{"formula": "In8Te3Se3S2", "sg": "P3m1", "xc": "PBE+D2", "remark": "doubtful: it includes the strain energy of another functional's geometry", "E_f [eV per atom]": -0.2}
{"formula": "ordered Mg0.25Zn0.75O", "sg": "Amm2, orthorhombic", "case": "uniaxial [010] strain of -1.2%", "measured": "Mg0.25Zn0.75O (alloy, P63mc): band gap = 3.83 eV (film, optical absorption)", "xc": "DFT (PBEsol)", "theoretical min. direct gap [eV]": 1.110}
{"formula": "HgZn3S3Se", "sg": "P3m1", "xc": "DFT (PBEsol)", "Debye temperature derived from elastic moduli [K]": 260.4}
{"formula": "Ga3Al5N3As5", "sg": "Cm, monoclinic", "case": "+1% equibiaxial strain in (100)", "xc": "PET-OMat-S (machine-learned potential)", "strain energy [meV per atom]": 1.624, "average in-plane normal stress (+ tensile, − compressive) [GPa]": 1.347}
{"formula": "CdZn5O6", "sg": "R3, rhombohedral", "xc": "DFT (PBEsol)", "E_f [eV per atom]": -1.4}
{"formula": "Hg2Zn2S3Se", "sg": "P3m1", "xc": "PET-OMAD-S (machine-learned potential)", "mean atomic volume [Å^3/atom]": 23}
{"formula": "cubic double perovskite Sr2MnMoO6", "xc": "LAK", "net spin moment [Bohr magnetons per atom]": 0.4}
{"formula": "TiSiO4", "sg": "Cmmm, orthorhombic", "case": "uniaxial [100] strain of -2.25%", "xc": "rigid-ion Morse (force field)", "mean atomic volume [Å^3/atom]": 9}
{"formula": "Ba2AlTaO6", "sg": "Amm2, orthorhombic", "case": "cell parameters taken from Ba2ScTaO6", "xc": "DFT (PBE)", "mean nearest-neighbor separation [angstrom]": 2.129, "average distance from the Al site to its 6 nearest neighbors [angstrom]": 2.119}
{"formula": "Mg2ZnO3", "sg": "P3m1, trigonal", "case": "-1.6% equibiaxial strain in (0001)", "xc": "DFT (PBEsol)", "theoretical electronic band gap [eV]": 1.9}
{"formula": "WS2", "case": "2D form, biaxial strain ε∥ = +1%", "xc": "GFN1-xTB (tight binding)", "remark": "without LO-TO splitting", "highest optical phonon frequency at Γ [cm^-1]": 443}
{"formula": "2H-AlP", "case": "uniaxial [1-100] strain of +1%", "xc": "BLYP", "remark": "without LO-TO splitting", "highest optical phonon frequency at Γ [cm^-1]": 410}